crystal  symmetry  case  functional  result  experimental value
FGe2S4  C2, no. 5  -  r2SCAN+rVV10  ΔH_f -0.7 eV atom⁻¹  -
C5H4  I-42m, no. 121  -  r2SCAN+rVV10  mean atomic volume 6 Å³/atom  -
CaNi3Se4  P2/m  -  DFT-r2SCAN  D_calc 5.94 g/cm3; energy above the convex hull of competing phases 49 meV atom⁻¹; cohesive energy per atom 4.06 eV atom⁻¹  -
CoF6Sr  R-3, no. 148  -  DFT-r2SCAN  shear modulus 32 GPa; modulus of elasticity in tension 79 GPa  -
Be3Co2Ru  C2/m, no. 12  (1 1 0) face  DFT-r2SCAN  workfunction 4.8 eV  -
Cu2O3Zr  P21/c, no. 14  -  DFT-r2SCAN  calculated E_gap 1.3 eV  -
CoNiY2  I41md, no. 109  -  DFT-r2SCAN  shear modulus 26 GPa; modulus of elasticity in tension 69 GPa  -
BCo2PSe6  P-1, no. 2  -  r2SCAN+rVV10  ΔH_f -0.3 eV atom⁻¹  -
Si5Ti2  Cmcm, no. 63  -  DFT-r2SCAN  mean atomic volume 16 Å³/atom  -
AsTa  I41md, no. 109  -  HSE06 with spin-orbit coupling  absolute energy offset of the nearest Weyl/Dirac point from the Fermi energy in HSE06 0.01 eV; Δk_W of the Weyl points nearest E_F (HSE06) 0.056 Å⁻¹; smallest HSE06 gap on a spherical surface surrounding the Weyl or Dirac crossing closest to the Fermi energy 0.038 eV; log₁₀ of the HSE06 free-electron density n (cm⁻³) at 300 K 19.5  -
Rb2KZrSeClF4  I4mm  -  DFT-r2SCAN  D_calc 3.23 g/cm3; energy above the convex hull of competing phases 19 meV atom⁻¹; cohesive energy per atom 4.50 eV atom⁻¹  -
CoFO2Sr  Imma, no. 74  -  r2SCAN+U  D_calc 5.49 g/cm3; electronic DOS g(E_F) 0.056 per eV per atom  -
Sc2Te3  C2/m, no. 12  no spin  r2SCAN+rVV10  mean atomic volume 30 Å³/atom  Sc2Te3 (Fddd): volume = 29.41 Å³/atom (298 K, diffraction)
Co3NiTa2  R-3m, no. 166  -  DFT-r2SCAN  shear modulus 98 GPa; modulus of elasticity in tension 256 GPa  -
Ac2CuFeO6  I4/m, no. 87  -  r2SCAN+U  magnetic moment per atom 0.3 μB/atom  -
CuGaN4Si2  I-4, no. 82  -  DFT-r2SCAN  D_calc 5.08 g/cm3; cohesive energy per atom 5.23 eV atom⁻¹  -
Al2Hf2NbTi  P-4m2, no. 115  -  DFT-r2SCAN  ΔH_f -0.3 eV atom⁻¹  -
O6Ru2Zr  Pmn21, no. 31  -  DFT-r2SCAN  magnetic moment per atom 0.0 μB/atom  -
B4Fe3O16Pb4Sc  P-1, no. 2  -  r2SCAN+U+rVV10  maximum atomic magnetic moment μ_max 3.96 Bohr magnetons; saturation magnetization 0.16 T; ferromagnetic stabilization energy relative to the lowest competing magnetic order -26 meV per magnetic atom  -
Ni5P3Sr  Cmcm, no. 63  (1 3 0) face, no spin  DFT-r2SCAN  γ_surf 1.3 J m⁻²  -
Co3Fe3Zn2  R-3m, no. 166  -  DFT-r2SCAN  magnetic moment per atom 1.7 μB/atom  -
CsI3Sr  Cmcm, no. 63  -  DFT-r2SCAN  magnetic moment per atom 0.0 μB/atom  -
Co2CuO4  I41/amd, no. 141  -  r2SCAN+U  ΔH_f -1.1 eV atom⁻¹  -
AlCo2Fe6  P-3m1, no. 164  double counting: fixed, bands: r2scan, kelvin: 600  r2SCAN+DMFT at 600 K with a fixed double counting  smaller of the magnetic-ion shares of the valence and conduction band edge states in DMFT, taken as 0 when no gap exists or a wide band sets it 0.00 %; mean long-time local moment on iron in dynamical mean-field theory 1.86 Bohr magnetons  -